{"compound": "Ti2CuAl4", "space_group": "R3m", "method": "EAM (force field)", "volume [Å³/atom]": 17}
{"compound": "Sr₂CaBN₃", "space_group": "P4/mmm, #123", "method": "DFT-HSE06", "volume [Å³/atom]": 17}
{"compound": "In₄AlP₄As", "space_group": "I-4m2, #119", "method": "PET-OMat-S (machine-learned potential)", "volume [Å³/atom]": 26}
{"compound": "Sc₂SbSe", "space_group": "C2/m, #12", "method": "DFT-r2SCAN", "volume [Å³/atom]": 23}
{"compound": "hexagonal Cr₂N", "method": "MACE-MPA-0 (machine-learned potential)", "volume [Å³/atom]": 9, "measured": "volume 9.97 Å³/atom (diffraction)"}
{"compound": "CsRb₂Ag₃As₂", "space_group": "R-3m, #166", "method": "DFT-r2SCAN", "volume [Å³/atom]": 31}
{"compound": "Ba3Pd2Ag7", "space_group": "R-3m", "method": "DFT-r2SCAN", "volume [Å³/atom]": 23}
{"compound": "ZnN₆", "space_group": "C2, #5", "method": "DFT-r2SCAN", "volume [Å³/atom]": 14}
{"compound": "LiNbO3-type ZnGeO₃", "space_group": "R3c, #161", "method": "MACE-MPA-0 (machine-learned potential)", "volume [Å³/atom]": 10}
{"compound": "Ti4RuCoCu2", "space_group": "P4mm", "method": "PET-OMat-S (machine-learned potential)", "volume [Å³/atom]": 14}
{"compound": "Y₂Al₃", "space_group": "Cmcm, #63", "method": "PET-MAD-S 1.6 (machine-learned potential)", "volume [Å³/atom]": 23}
{"compound": "Sr₂Au₃Ga", "space_group": "Pmm2, #25", "method": "DFT-HSE06", "volume [Å³/atom]": 26}
{"compound": "Sc₃Hf₂N₄", "space_group": "C2/m, #12", "method": "MACE-MPA-0 (machine-learned potential)", "volume [Å³/atom]": 13}
{"compound": "Pt₂AuZn₇", "space_group": "P3m1, #156", "method": "DFT-PBEsol", "volume [Å³/atom]": 16}
{"compound": "Hf₄InC₂Te", "space_group": "Amm2, #38", "method": "MACE-MPA-0 (machine-learned potential)", "volume [Å³/atom]": 18}
{"compound": "HfTiGe₂Se₈", "space_group": "I-4, #82", "method": "DFT-PBEsol", "volume [Å³/atom]": 22}